With r²SCAN+rVV10, we obtain for orthorhombic Ba2Fe13O22 (Cmce) a largest on-site spin moment of 4.021 Bohr magnetons.

Calculations on monoclinic SrAs (C2/m) with DFT-PBEsol (remark: doubtful: the average over energy may be far from the value at the Fermi level itself, and can even change the other way) yield a DOS near EF (about ±0.2 eV) of 0.603 states/eV per atom.

With rVV10+SOC, we obtain for trigonal ordered VPtSe2.5Te1.5 (P3m1) a largest on-site spin moment of 1.531 Bohr magnetons and a magnitude of the largest atomic orbital magnetic moment of 0.056 Bohr magnetons.

Calculations on antiperovskite Ba3SnO (Pm-3m) (+1.2% biaxial strain in the (110) plane) with mBEEF yield a mean atomic volume of 33.5 Å^3/atom. When unstrained Ba3SnO (Pm-3m) is measured, the volume is 32.34 Å³/atom (diffraction).

With BEEF-vdW, we obtain for CsYMnCl6 (P-31m) a computed energy gap of 0.94 eV.

Calculations on cubic HfPdAuAl (F-43m) with DFT (LDA) yield a formation energy from the elements of -0.71 eV/atom.

With DFT-r2SCAN, we obtain for tetragonal CuF2 (P42/mnm) (remark: not the ground state) a mean atomic volume of 11.1 Å^3/atom. Experimentally, CuF2 (P21/c) has a volume of 11.45 Å³/atom (diffraction).

Calculations on cubic ordered Mg0.25Zn0.75Se (P-43m) with DFT-HSE06 yield a conduction-band effective mass of 0.15 m0.